Simulation summary

We ran r²SCAN on YIr3 (C2/m, monoclinic) and found that its cell length a is 9.180 Å, its lattice constant b is 5.252 Å, its c-axis lattice parameter is 9.192 Å, its volumetric mass density is 15.76 g/cm^3, its average nearest-neighbour interatomic distance is 2.712 Å and its cell angle beta (conventional cell) is 108.3 °.

When a neutral vacant Al site (VAl) in Sc2IrAl (P4/mmm, tetragonal) (32-atom supercell, elemental reference states) is calculated with SCAN+rVV10 (remark: doubtful: it includes the strain energy of another functional's geometry), the formation enthalpy is 1.67 eV.

When Hf2ZrC2N (11-20) (P3m1, trigonal) (6.5 Å thick) is calculated with LDA (remark: doubtful: it includes the strain energy of another functional's geometry), the γ_surf is 3.75 J m-2.

We ran PBEsol on TiTa2Nb6 (001) (C2/m, monoclinic) (20.1 Å thick) and found that its computed Eg is 0.00 eV.

We ran HSE06 on a neutral vacant Nb site (VNb) in AlHfNbO6 (P42nm, tetragonal) (36-site supercell) and found that its avg. 1NN radial relaxation around the defect (+ outward, − inward) is 0.194 Å and its maximum displacement of a host atom from its unrelaxed position is 0.801 Å.

We ran rVV10 on W3Mo2S6Se4 (Cm, monoclinic) (remark: doubtful) and found that its electron band mass is 0.67 m0.

When La2S3 (C2/m, monoclinic) is calculated with HSE06, the computed largest Eg near the Fermi energy is 2.992 eV and the computed highest occupied to lowest unoccupied eigenvalue gap is 2.992 eV. In the lab, La2S3 (phase not stated) shows a band gap of 2.91 eV.

When neutral Y on the Sc site (YSc) in YSAG (Y3Sc2Al3O12) (80-atom supercell, elemental reference states) is calculated with PBEsol, the formation enthalpy is 0.62 eV.

We ran PBEsol on Zr2BN (001) (Cmcm, orthorhombic) (6.4 Å thick) and found that its γ_surf is 2.78 J m-2.

When a (11-20)-oriented film of Cs3K2AuAs2 (about 9 Å thick, orientation given in the ordered crystal's axes, with silver in place of the outermost gold) is calculated with HSE06, the CBM depth below vacuum is 1.94 eV.

When the (100) surface of Au5Ag4 (I4/mmm) (4.3 Å film) is calculated with r²SCAN, the γ_surf is 1.17 J m-2.

We ran rVV10 on BiBr3 (R-3, rhombohedral) and found that its cell volume per atom is 35.3 Å³ per atom. Experiment gives BiBr3 (C2/m) a volume of 36.37 Å³/atom (diffraction).

When Sr3Al2O6 (I4/mmm, tetragonal) is calculated with r2SCAN+D4, the reciprocal of the direction-averaged inverse hole effective mass is 1.089 m0.

We ran r2SCAN+SOC on Zr2NiP2 (10-10) (P63/mmc, hexagonal) (9.7 Å thick) (remark: doubtful: it includes the strain energy of another functional's geometry) and found that its γ_surf is 2.20 J m-2.

We ran LDA on GeGaSbSe (P3m1, trigonal) (remark: doubtful: it relaxed to a cell whose proportions differ from the given one's by over 8%) and found that its formation enthalpy is -0.20 eV atom⁻¹.

When a C atom occupying a N lattice site (CN) (next to 1 Y and 5 Zr) in YZr2N3 (I4/mmm, tetragonal) (substituted fraction x = 1/15) is calculated with LDA, the mean density of states in a window of roughly ±0.4 eV centred on EF is 0.247 states/eV per atom.

When Mn3ReO6 (010) (P21/c, monoclinic) (10.5 Å thick) is calculated with r2SCAN+rVV10 (remark: not the ground state; doubtful: the result may have an error that comes from the set-up or the analysis), the max. atomic spin moment ms is 4.170 μ_B.

We ran SOGGA on CaIrFeGe2 (100) (I-4m2, tetragonal) (8.1 Å thick) and found that its work function Φ is 4.03 eV.

We ran LDA on a neutral Ge-on-Sn antisite in SnGeSi4 (I-4m2) (30-atom cell, from the pure elements) (remark: doubtful: it includes the strain energy of another functional's geometry) and found that its formation enthalpy is -0.21 eV.

When PtPdSi4 (11-20) (R-3m, rhombohedral) (4.1 Å thick) is calculated with r²SCAN, the average nearest-neighbour interatomic distance is 2.425 Å, the slab thickness between the outermost nuclei is 2.309 Å and the closest atom–atom distance is 2.420 Å.

When Hg3Zn2Te5 (100) (C2, monoclinic) (5.0 Å thick) is calculated with PBEsol, the γ_surf is 0.33 J m-2.

When a La atom occupying an Y lattice site (LaY) in Y3Sc2Sb3 (P63/mcm, hexagonal) (8.33% La doping) is calculated with r²SCAN, the mean density of states in a window of roughly ±0.4 eV centred on EF is 0.779 states/eV per atom.

We ran mTASK on Na2Li2IrO4 (001) (C2/m, monoclinic) (18.0 Å thick) and found that its max. atomic spin moment ms is 0.663 μ_B.

We ran r2SCAN+SOC on an In atom occupying a Sn lattice site (InSn) in Rh7Sn (Fm-3m, cubic) (substituted fraction x = 1/4) and found that its mean density of states in a window of roughly ±0.4 eV centred on EF is 1.043 states/eV per atom.